Task: estimate the hybrid DFT (HSE06) result for Ag2HgSnTe4 (space group No. 121).
Answer: theoretical E_g 0.00 eV

Q: What does hybrid DFT (HSE06) give for LiHF2 (space group No. 166)?
A: The theoretical E_g is 10.68 eV.

Q: What does hybrid DFT (HSE06) give for Cs3P7 (space group P41)?
A: The theoretical E_g is 3.10 eV.

Q: What does hybrid DFT (HSE06) give for Rb2SiSb2 (space group No. 72)?
A: The theoretical E_g is 1.15 eV.

Task: estimate the hybrid DFT (HSE06) result for Li6Zr4S11 (space group No. 12).
Answer: theoretical E_g 1.94 eV

Task: estimate the rev-vdW-DF2 result for BaAlSi (space group No. 187).
Answer: theoretical E_g 0.00 eV

Measurements on PbO (P4/nmm) find a band gap of 1.94 eV (300 K, optical absorption).
Task: estimate the HSE06+D3 result for alpha-PbO (space group No. 129).
Answer: theoretical E_g 1.76 eV

Q: What does DFT (r2SCAN) give for RhPdBe2 (space group No. 63)?
A: The theoretical E_g is 0.00 eV.

Task: estimate the DFT (PBEsol) result for Hf3Ru3GeAs2 (space group No. 189).
Answer: theoretical E_g 0.00 eV

Task: estimate the HSE06+D3 result for ordered Mg0.5Cd0.5S (space group No. 115).
Answer: theoretical E_g 3.29 eV

When MgF2 (P42/mnm) is measured, the band gap is 12.2 eV.
Task: estimate the hybrid DFT (HSE06) result for MgF2 (space group No. 87).
Answer: theoretical E_g 9.50 eV

Task: estimate the DFT (r2SCAN) result for ZrV2H4 (space group No. 88).
Answer: theoretical E_g 0.00 eV

Q: What does hybrid DFT (HSE06) give for SrAcAlGeO6 (space group No. 216)?
A: The theoretical E_g is 4.92 eV.

Q: What does hybrid DFT (HSE06) give for Ag2ZnI4 (space group No. 82)?
A: The theoretical E_g is 3.16 eV.

Q: What does r2SCAN+rVV10 give for Y3AlBr3 (space group Pm-3m)?
A: The theoretical E_g is 0.00 eV.

Experiment gives Bi2Te3 (R-3m) a band gap of 0.15 eV (300 K).
Q: What does HSE06+D3 give for Bi2Te3 (space group No. 166)?
A: The theoretical E_g is 0.63 eV.